DFT results

| compound | space group | functional | result | experimental value |
|---|---|---|---|---|
| LiPdF5 | No. 15 | r2SCAN shifted to the HSE06 gap | refractive index at long wavelengths 1.75; electronic permittivity 3.08; refractive index at 589 nm 1.83; birefringence at long wavelengths 0.079; birefringence at 589 nm 0.151; onset of direct absorption at 1 per μm 2.69 eV | - |
| Li4Fe2SiO7 | No. 2 | r2SCAN+U shifted to the HSE06 gap | refractive index at long wavelengths 1.97; electronic permittivity 3.87; refractive index at 589 nm 2.03; birefringence at long wavelengths 0.118; birefringence at 589 nm 0.136; Abbe number 21 | - |
| ilmenite sodium antimonate | No. 148 | r2SCAN shifted to the HSE06 gap | refractive index at long wavelengths 1.75; electronic permittivity 3.08; refractive index at 589 nm 1.78; birefringence at long wavelengths 0.055; birefringence at 589 nm 0.060; Abbe number 42 | refractive index 1.75 (powder, commercial grade, about 95% pure), size of the birefringence 0.21 (at 589 nm, optically negative, rotary compensator) |
| (H3O)BF4 | No. 2 | r2SCAN+rVV10 shifted to the HSE06 gap | refractive index at long wavelengths 1.37; electronic permittivity 1.88; refractive index at 589 nm 1.37; birefringence at long wavelengths 0.043; birefringence at 589 nm 0.043; Abbe number 150 | - |
| LiPdAlF6 | No. 163 | r2SCAN shifted to the HSE06 gap | refractive index at long wavelengths 1.53; electronic permittivity 2.33; refractive index at 589 nm 1.54; birefringence at long wavelengths 0.009; birefringence at 589 nm 0.013; Abbe number 41 | - |
| PbInAlCl6 | No. 149 | r2SCAN+rVV10 shifted to the HSE06 gap | refractive index at long wavelengths 1.92; electronic permittivity 3.69; refractive index at 589 nm 1.98; birefringence at long wavelengths 0.067; birefringence at 589 nm 0.075; Abbe number 20 | - |
| AgCuCdSiTe4 | No. 82 | r2SCAN+rVV10 shifted to the HSE06 gap | refractive index at long wavelengths 3.06; electronic permittivity 9.36; refractive index at 589 nm 3.68; birefringence at long wavelengths 0.069; birefringence at 589 nm 0.136; onset of direct absorption at 1 per μm 1.22 eV | - |
| WO(PO4) | No. 19 | r2SCAN+U shifted to the HSE06 gap | refractive index at long wavelengths 2.05; electronic permittivity 4.22; refractive index at 589 nm 2.63; birefringence at long wavelengths 0.258; birefringence at 589 nm 0.813; onset of direct absorption at 1 per μm 2.07 eV | - |
| C6H3Cl2OTl | P21/c | r2SCAN+rVV10 shifted to the HSE06 gap | refractive index at long wavelengths 1.94; electronic permittivity 3.76; refractive index at 589 nm 2.01; birefringence at long wavelengths 0.364; birefringence at 589 nm 0.409; Abbe number 18 | - |
| CsZnScF6 | No. 74 | r2SCAN shifted to the HSE06 gap | refractive index at long wavelengths 1.47; electronic permittivity 2.17; refractive index at 589 nm 1.48; birefringence at long wavelengths 0.020; birefringence at 589 nm 0.021; Abbe number 83 | - |
| 2H-MoSe2 | P63/mmc | r2SCAN+rVV10 shifted to the HSE06 gap | refractive index at long wavelengths 3.60; electronic permittivity 13.0; refractive index at 589 nm 4.37; birefringence at long wavelengths 0.749; birefringence at 589 nm 1.365; onset of direct absorption at 1 per μm 1.82 eV | refractive index 3.26 (2H, at 400 nm, Kramers-Kronig reflectivity), electronic permittivity 17.1 (2H, in the basal plane, infrared reflectivity), size of the birefringence 1.44 (layered, uniaxial, at 1550 nm, optically negative, spectroscopic ellipsometry) |
| Mg5MnCl12 | No. 12 | r2SCAN+U+rVV10 shifted to the HSE06 gap | refractive index at long wavelengths 1.73; electronic permittivity 2.98; refractive index at 589 nm 1.75; birefringence at long wavelengths 0.028; birefringence at 589 nm 0.030; Abbe number 50 | - |